DFT results

GFN1-xTB (tight binding) gives Al5GaP6 in P31m, trigonal (-1.6% biaxial strain in the (0001) plane) a lowest zone-center optical phonon frequency (negative if imaginary) of 86.17 cm-1.
GFN1-xTB (tight binding) predicts that In4GaAlN6 in Cm, monoclinic (-1.2% uniaxial strain along [100]) has a V/N of 15.5 Å³ per atom.
WC predicts that NbP in I41md, tetragonal has a V/N of 15.6 Å³ per atom.
DFT-LDA gives a nanosheet of In6Se5S a m_e* of 0.18 m0.
r2SCAN+SOC gives Ta6NbC7 in Immm, orthorhombic a density of states within about 0.4 eV of the Fermi energy of 0.308 states/eV per atom.
r2SCAN+D3(BJ) gives Ti2P3I3 in Pm, monoclinic (on the lattice of Hf2P3I3) (remark: doubtful) a density of states within about 0.2 eV of the Fermi energy of 0.294 states/eV per atom.
DFT (PBE) gives rock-salt TiN in Fm-3m a V/N of 9.6 Å³ per atom. Experiment gives it a volume of 9.49 Å³/atom (diffraction).
DFT (PBEsol) gives wurtzite InN in P63mc, hexagonal (remark: without LO-TO splitting) a highest Γ-point phonon frequency of 561 cm-1. In the lab, InN (F-43m) shows a highest zone-centre phonon of 457 cm⁻¹ (film, Raman scattering).
DFT (PBE) gives Cu2V2O7 in C2/m, monoclinic (+1.12% shear strain between [100] and [010]) a magnetic moment of 0.00 μ_B/atom.
optB88-vdW predicts that Pb3SSe2 in I4/mmm has a V/N of 29.3 Å³ per atom.
DFT (PBEsol) predicts that TiTaCo3Al3 in Pmm2, orthorhombic (at 3 GPa) has a V/N of 13.0 Å³ per atom.
r2SCAN meta-GGA gives Sr2TiNbO6 in P4/mmm, tetragonal a V/N of 12.6 Å³ per atom.